DFT results

Formula & Symmetry & experiment & Theory & Result \\
\hline
Al$_{3}$Co$_{2}$Cu$_{3}$ & Pmmm & - & SOGGA & density of states within about 0.2 eV of the Fermi level 0.506 states/eV per atom; spin polarisation near the Fermi level 1.44 %; largest spin moment on one atom 0.346 μB \\
SiS2 & C2221 & SiS2 (I-42d): volume = 21.34 Å³/atom (diffraction) & PET-OMat-S (machine-learned potential) & volume 25 Å³ per atom \\